Computed values

Task: estimate the hybrid DFT (HSE06) result for Ag2MgSe4Si [I-4].
Answer: bulk modulus B 50 GPa

Q: What does MACE-MPA-0 (machine-learned potential) give for F6In2MgMn [Fm-3m]?
A: The longitudinal sound velocity vl (polycrystalline) is 4.672 km/s, the aggregate shear-wave velocity VS is 2.442 km/s and the Debye characteristic temperature from elastic data is 328.0 K.

Q: What does vdW-DF3-opt1 give for ordered Ba0.5Sr0.5Ge2As2 [P2/m]?
A: The heat of formation is -0.45 eV per atom.

Task: estimate the vdW-DF3-opt1 result for L12 TiAl3 [Pm-3m] (+1% uniaxial strain along [110]).
Answer: mean atomic volume 15.5 Å³ per atom

Q: What does DFT (r2SCAN) give for Nb2Ru3Ti [P4/mmm]?
A: The mean atomic volume is 15.3 Å³ per atom.

Task: estimate the DFT (r2SCAN) result for ordered Cd0.25Hg0.5Mg0.25S0.25Se0.75 [Pm].
Answer: mass per unit volume 6.071 g/cm³, average nearest-neighbour interatomic distance 2.576 Å, cell length a 6.989 Å, cell parameter along the b axis 4.276 Å, c-axis length 7.386 Å and angle between the a and c axes of the conventional cell 90.21 °

Q: What does PET-OMAD-S (machine-learned potential) give for Pb6Se5Te [C2/m]?
A: The mean atomic volume is 29.3 Å³ per atom.

Q: What does DSH give for In3O6Sc [R-3] (keeping the Y3ScO6 lattice)?
A: The calculated lowest direct band-gap energy E_dir is 3.980 eV.

Q: What does AM05 give for BaPb2Te3 [P-3m1]?
A: The calculated lowest direct band-gap energy E_dir is 1.295 eV.

Q: What does DFT (r2SCAN) give for TaGeSi [I4mm]?
A: The mean atomic volume is 15.3 Å³ per atom.

Q: What does optPBE-vdW give for GaMoNi [I4mm]?
A: The mean atomic volume is 13.7 Å³ per atom.

Q: What does WC give for RhNiCu6 [P4/mmm]?
A: The calculated band-gap energy is 0.00 eV.

Task: estimate the hybrid DFT (HSE06) result for BaCl4Cs2 [I4/mmm] (remark: doubtful).
Answer: harmonic mean of the directional hole effective masses 3.931 m0

Task: estimate the DFT (LDA) result for Co2InMg [Fm-3m].
Answer: density of states within about 0.2 eV of the Fermi energy 0.911 states/eV per atom, mean Fermi velocity ⟨vF⟩ 2.709 10⁵ m/s, Voigt–Reuss–Hill shear modulus 81.29 GPa, VRH-averaged elastic modulus E 206.4 GPa, elastic stiffness c11 216.8 GPa and elastic stiffness c12 115.6 GPa

Q: What does PET-MAD-S 1.6+D3(BJ) (machine-learned potential) give for CF2Sc2 [R-3m] (+2.25% (0001) biaxial strain)?
A: The lowest optical-branch frequency at the BZ center (negative for an imaginary mode) is 168.5 cm⁻¹.

Q: What does PET-OMAD-S (machine-learned potential) give for GaAl5PAs5 [P3m1] (-1.2% biaxial strain in the (0001) plane)?
A: The elastic strain energy is 3.193 meV atom⁻¹ and the ⟨σ∥⟩ (tension positive) is -1.927 GPa.

Q: What does DFT (LDA) give for CaO [P6_3/mmc]?
A: The mean atomic volume is 13.0 Å³ per atom.
When CaO (Fm-3m) is measured, the volume is 13.95 Å³/atom (298 K, diffraction).

Q: What does r2SCANh give for LaTlO3 [P63/mmc]?
A: The calculated band-gap energy is 2.28 eV.

Task: estimate the MS-PBEl result for 2H-CuO2Y.
Answer: heat of formation -2.36 eV per atom

Q: What does PBEsol+DMFT give for GaMn2Ti [Fm-3m] (+2.4% (001) biaxial strain)?
A: The calculated band-gap energy is 0.00 eV.

Q: What does DFT-PBEsol give for hcp Sc [P6_3/mmc]?
A: The mean atomic volume is 23.6 Å³ per atom.
In the lab, it shows a volume of 24.97 Å³/atom (diffraction).

Q: What does DFT (r2SCAN) give for La2SbTe [R-3m]?
A: The density of states within about 0.2 eV of the Fermi energy is 0.464 states/eV per atom, the mean Fermi velocity ⟨vF⟩ is 5.895 10⁵ m/s, the isotropically averaged Drude plasma energy is 3.935 eV, the Drude plasma frequency for light polarized in the basal plane is 3.947 eV, the Drude plasma energy ħω_p along the c axis is 3.910 eV and the ρ × λ (directional average) is 21.55 10⁻¹⁶ Ω m².

Q: What does DFT-PBEsol give for chalcopyrite BeP2Si?
A: The mean atomic volume is 16.5 Å³ per atom.

Task: estimate the DFT (r2SCAN) result for SiGe [P-6m2] (-0.5% biaxial strain in the (0001) plane).
Answer: out-of-plane strain normal to (0001) 0.129 %